First-principles data

LaAuSe (space group No. 129)
functional: HSE06 hybrid DFT
theoretical E_gap: 0.39 eV

Cs2K2HfS4 (space group No. 21)
functional: HSE06 hybrid DFT
theoretical min. direct gap: 3.553 eV

CsAlAsH (space group No. 156), +2.4% biaxial strain in the (0001) plane
functional: SCAN
harmonic average of the effective mass of holes over crystal directions: 1.200 m0
elastic strain energy: 7.666 meV per atom
average in-plane stress (tensile positive): 2.045 GPa

CsKI2O6 (space group Pm)
functional: DFT-LDA
theoretical min. direct gap: 2.997 eV

A15 Ta
functional: r2SCAN meta-GGA
lattice parameter a: 5.293 Å
calculated density: 16.21 g/cm3
mean nearest-neighbor separation: 2.725 Å
shortest Ta nearest-neighbor distance: 2.647 Å
observed: a = 5.295 Å (A15 (beta-W type), 293 K, powder X-ray diffraction); Ta (Im-3m): density = 16600 kg/m³ (at STP)

Mg2Sb2O7 (space group No. 12)
functional: HSE06 hybrid DFT
theoretical E_gap: 4.12 eV

Zr4Pt2NiPd (space group No. 6), -0.8% biaxial strain in the (001) plane
functional: r2SCAN meta-GGA
longest Pt–X distance (X = first-shell neighbor): 2.911 Å
out-of-plane strain ε⊥ for the (001) orientation: 1.267 %

Na4Y2ScInS8 (space group No. 12), +3% biaxial strain in the (100) plane
functional: Hartree-Fock
onset energy of strong light absorption (abs. coeff. 10/μm): 9.599 eV
reflectance at 589 nm: 8.017 %
n(589 nm): 1.790
optical constant k at λ = 589 nm: 0.000
n(193 nm): 1.955
optical constant k at λ = 193 nm: 0.000

Pt6NiBi (space group No. 123)
functional: OFR2
cell volume per atom: 15.8 A^3/atom

In2Ga3P4Sb (space group Cm), +2.4% uniaxial strain along [010]
functional: r2SCAN meta-GGA
remark: doubtful
CBM effective mass: 0.08 m0

W3Ag2Ni (space group No. 123)
functional: HSE06 hybrid DFT
lowest zone-center optical phonon frequency (negative if imaginary): 60.60 cm-1

Re2MoTe6 (space group No. 12), at 6 GPa
functional: rev-vdW-DF2
density of states within about 0.2 eV of the Fermi energy: 0.480 states/eV per atom

Ni6AgAu (space group No. 123), spins ferromagnetic
functional: rVV10+SOC
theoretical E_gap: 0.00 eV

L10 VRh
functional: HSE06 hybrid DFT
density of states within about 0.2 eV of the Fermi energy: 0.795 states/eV per atom
mean magnitude of the group velocity on the Fermi surface: 5.831 10⁵ m/s
Hill-averaged shear modulus GH: 96.84 GPa
Young's modulus (Voigt–Reuss–Hill average): 259.2 GPa
C11: 441.3 GPa
C12: 167.3 GPa

TiSi (space group No. 65), +1.5% uniaxial strain along [001]
functional: GGA-PBEsol
remark: without LO-TO splitting
maximum zone-center phonon frequency (no LO-TO splitting): 353 cm-1

Nb7Co (space group Im-3m)
functional: PET-OMat-S (machine-learned potential)
remark: without LO-TO splitting
maximum zone-center phonon frequency (no LO-TO splitting): 237 cm-1